Simulation summary

Task: estimate the PBE+D3(BJ) result for a neutral Ta-on-Mo antisite in MoTaS2Se2 in P-6m2 (24-atom cell) (remark: doubtful).
Answer: density of electronic states g(E) within roughly 0.4 eV on either side of the Fermi level 0.517 states/eV per atom

Q: What does TPSS give for a nanosheet of ordered SnS₀.₅Se₁.₅ in Cm (N = 2 layers) (remark: doubtful)?
A: The CBM depth below vacuum is 5.15 eV.

Task: estimate the optB88-vdW result for a nanosheet of LaNbN₂Cl₂ in R3m (N = 2 layers) (remark: doubtful).
Answer: ionization potential (IP) 7.30 eV

Task: estimate the PBE+D3(BJ) result for a nanosheet of MnBi₂Se₂Te₂ in R3̄m (N = 2 layers).
Answer: net spin moment 0.71 Bohr magnetons per atom

Q: What does DFT-PBE give for GaScAl2N4 in Pm?
A: The effective mass of electrons is 0.27 m0.

Q: What does DFT-PBE give for Al incorporated on the Si sublattice (Al(Si)) in ordered Si₀.₅Sn₀.₂₅Ge₀.₂₅ in P4̄m2 (Al doping level: 6.25%)?
A: The lattice parameter a is 4.125 Å, the c-axis lattice parameter is 5.878 Å, the mean distance between the dopant and its 4 nearest neighbours is 2.570 Å and the ΔV_atom/V_atom is 0.544 %.

Q: What does r2SCAN+rVV10 give for neutral S on the Te site (S(Te)) (site 1 of 2) in ordered PbS₀.₂₅Se₀.₂₅Te₀.₅ in Pmm2 (32-atom host supercell, chemical potentials taken from the elemental phases) (remark: doubtful: it includes the strain energy of another functional's geometry)?
A: The ΔE_f is -0.28 eV.

Q: What does DFT-r2SCAN give for PtNi₃GeSi₃ in Pm (remark: doubtful: it includes the strain energy of another functional's geometry)?
A: The enthalpy of formation is -0.47 eV/atom.

Q: What does DFT-r2SCAN give for the (0 1 0) surface of demicheleite-(I) (BiSI) in Pnma (8.3 Å thin film)?
A: The CBM depth below vacuum is 3.89 eV.
In the lab, BiSI (Pnma) shows an electron affinity of 4.3 eV (film, nanostructure, UPS ionisation energy minus optical gap).

Task: estimate the DFT-PBEsol result for the (101̄0) surface of AgCl in P6₃mc (3.6 Å thin film).
Answer: mean NN distance 2.456 Å, film thickness measured between the outermost atomic centers 1.720 Å and minimum nearest-neighbour distance 2.456 Å

Task: estimate the DFT (LDA) result for a neutral vacant N site (Va(N)) in Ti₂CN in R3̄m (28-atom simulation cell).
Answer: average outward displacement of the defect's nearest neighbors 0.080 Å and maximum host-atom displacement Δr_max 0.083 Å

Task: estimate the RPBE result for neutral F at an interstitial site (Fᵢ) in Ge₃N₄ in I4̄3d (28-atom simulation cell).
Answer: total spin moment per cell 1 Bohr magnetons and maximum spin magnetic moment on a single atom 0.122 Bohr magnetons